Simulation summary

| Crystal | Symmetry | Case | Functional | Remark | Result | experiment |
|---|---|---|---|---|---|---|
| CaSn2Te3 | Immm | (010) surface, 9.4 Å film | LDA | - | ionization energy 4.4 eV | - |
| YNiAu | P2<sub>1</sub>/c, no. 14 | indium-on-gold substitution, substituted fraction x = 1/8 | LDA | - | electronic density of states near the Fermi level (within about 0.4 eV) 0.678 states/eV per atom | - |
| K<sub>5</sub>AuP<sub>2</sub> | P6<sub>3</sub>/mmc, no. 194 | cesium-on-potassium substitution (next to 7 K and 4 P), substituted fraction x = 1/30 | r2SCAN | - | energy of substitution 0.1 eV | - |
| NbWMoSe<sub>6</sub> | Cm, no. 8 | sheet, 1 ML | rev-vdW-DF2 | doubtful: it includes the strain energy of another functional's geometry | formation energy per atom -0.6 eV atom⁻¹ | - |
| Pt<sub>7</sub>Cu<sub>2</sub> | P-31m, no. 162 | gold-on-copper substitution, substituted fraction x = 1/6 | PBEsol | - | energy of substitution 0.6 eV | - |
| UOTe | P4/nmm, no. 129 | sulfur-on-oxygen substitution, substituted fraction x = 1/8 | PBEsol | - | unit-cell edge length a 3.996 Å; length of lattice vector c 7.408 Å; average distance from the dopant site to its 4 nearest neighbors 2.527 Å; change in average atomic volume 3.095 % | - |
| Rh<sub>5</sub>NiIn<sub>6</sub> | P2/m, no. 10 | neutral indium-site vacancy (next to 6 In, 1 Ni and 7 Rh), 24-atom host supercell, chemical potentials taken from the elemental phases | r2SCAN | - | defect formation energy 2.0 eV | - |
| Cr3Si-type Ta<sub>3</sub>Pt | - | - | EAM (force field) | - | mean atomic volume 18 A^3/atom | - |
| HfZr<sub>2</sub>Se<sub>3</sub>Te<sub>3</sub> | Cm, no. 8 | - | r2SCAN+D3(BJ) | - | electronic density of states near the Fermi level (within about 0.2 eV) 0.139 states/eV per atom | - |
| Y<sub>3</sub>Au<sub>2</sub>Al<sub>7</sub> | R-3m, no. 166 | lithium-on-gold substitution, doped with 25% lithium | SCAN | - | electronic density of states near the Fermi level (within about 0.4 eV) 0.356 states/eV per atom | - |
| GaAl<sub>2</sub>N<sub>3</sub> | P4/nmm, no. 129 | neutral gallium-site vacancy, 48-atom host supercell, chemical potentials taken from the elemental phases | r2SCAN | - | defect formation energy 5.1 eV | - |
| (110)-oriented ReSeTe surface | F-43m, no. 216 | 9.0-Å-thick slab | HSE06 | - | work function 5.0 eV | - |
| (110)-oriented Mg<sub>3</sub>La<sub>4</sub>Ge surface | P4/mmm, no. 123 | 13.9-Å-thick slab | PET-MAD-S 1.6 (machine-learned potential) | - | γ<sub>surf</sub> 0.8 J m⁻² | - |
| W4RuIr3 | Fmm2 | - | PET-OMAD-S (machine-learned potential) | - | bulk modulus B 325 GPa | - |
| MgNiPd<sub>3</sub>Ag<sub>4</sub> | Imm2, no. 44 | - | PBEsol | - | calculated band gap E<sub>g</sub> 0.0 eV | - |
| Bi<sub>5</sub>SbS<sub>3</sub>Te<sub>6</sub> | Cm, no. 8 | - | HISS+SOC | doubtful: the gap is so narrow that the bands may be crossed or inverted | calculated band gap E<sub>g</sub> 0.1 eV | - |
| InSb<sub>2</sub>Se | P-1, no. 2 | - | HSE06 | doubtful: it includes the strain energy of another functional's geometry | formation energy per atom -0.2 eV atom⁻¹ | - |
| GaAlS<sub>3</sub> | - | neutral sulfur-site vacancy (next to 2 Al and 1 Ga) in a sheet, 20-atom supercell | HSE06 | - | z<sub>max</sub> − z<sub>min</sub> of the atomic positions 6.645 Å; average outward breathing displacement of the defect's nearest neighbours -0.001 Å; largest displacement of a host atom 0.500 Å | - |
| LaSc<sub>2</sub>Ga<sub>2</sub> | I4/mmm, no. 139 | neutral lanthanum-site vacancy, 25-atom supercell | r2SCAN | - | average outward breathing displacement of the defect's nearest neighbours 0.026 Å; largest displacement of a host atom 0.070 Å | - |
| (010)-oriented SrLaCuSe<sub>3</sub> surface | P2<sub>1</sub>/m, no. 11 | 10.3-Å-thick slab | SG4 | - | EA 3.6 eV | - |
| (11-20)-oriented Na<sub>2</sub>Li<sub>2</sub>SrP<sub>2</sub> surface | R-3m, no. 166 | 4.4-Å-thick slab | HSE12s | - | ionization energy 3.2 eV | - |
| Ba<sub>2</sub>La<sub>2</sub>CoTe<sub>2</sub>O<sub>12</sub> | R-3, no. 148 | - | r2SCAN+rVV10 | - | largest atomic spin magnetic moment 2.635 Bohr magnetons | ordered moment 0.63 μB (for Co, 1.6 K, powder neutron diffraction) |
| ScHfZr<sub>6</sub> | Amm2, no. 38 | neutral antisite zirconium on the scandium sublattice, 32-atom supercell | PBEsol | - | electronic density of states near the Fermi level (within about 0.4 eV) 1.016 states/eV per atom | - |
| (110)-oriented SrMg<sub>2</sub>Y surface | P4/mmm, no. 123 | 5.6-Å-thick slab | r2SCAN+SOC | - | γ<sub>surf</sub> 0.7 J m⁻² | - |
| shandite Ni<sub>3</sub>Pb<sub>2</sub>S<sub>2</sub> | - | gallium-on-nickel substitution, substituted fraction x = 1/12 | MACE-MPA-0 (machine-learned potential) | - | energy of substitution 1.4 eV | - |
| (0001)-oriented Pt<sub>7</sub>Au<sub>2</sub> surface | P-31m, no. 162 | 13.7-Å-thick slab | r2SCAN | - | electronic density of states near the Fermi level (within about 0.2 eV) 1.381 states/eV per atom | - |
| In2TiZnN | P4/mmm | - | r2SCAN | - | mean atomic volume 18 A^3/atom | - |
| pinchite (Hg<sub>5</sub>O<sub>4</sub>Cl<sub>2</sub>) | - | neutral mercury-site vacancy (site 3 of 3), 44-atom host supercell, chemical potentials taken from the elemental phases | PBEsol | - | defect formation energy 3.0 eV | - |
| Zr<sub>3</sub>MoSi<sub>2</sub> | Pmc2<sub>1</sub>, no. 26 | neutral silicon-site vacancy (9-fold site), 24-atom supercell | PBEsol | - | electronic density of states near the Fermi level (within about 0.4 eV) 0.827 states/eV per atom | - |
| ZnTe | P6<sub>4</sub>22, no. 181 | magnesium-on-zinc substitution, substituted fraction x = 1/12 | HSE06 | - | calculated largest eigenvalue gap in the neighborhood of the Fermi level 1.406 eV; calculated highest occupied to lowest unoccupied eigenvalue gap 1.406 eV | undoped ZnTe (F-43m): band gap 2.26 eV (bulk) |
| (001)-oriented Rh<sub>2</sub>WO<sub>6</sub> surface | P4<sub>2</sub>/mnm, no. 136 | 18.0-Å-thick slab | rev-vdW-DF2 | - | calculated band gap E<sub>g</sub> 0.0 eV | - |
| (110)-oriented FeCoNi<sub>3</sub> surface | I4mm, no. 107 | 5.2-Å-thick slab | HISS | doubtful: it includes the strain energy of another functional's geometry | γ<sub>surf</sub> 0.9 J m⁻² | - |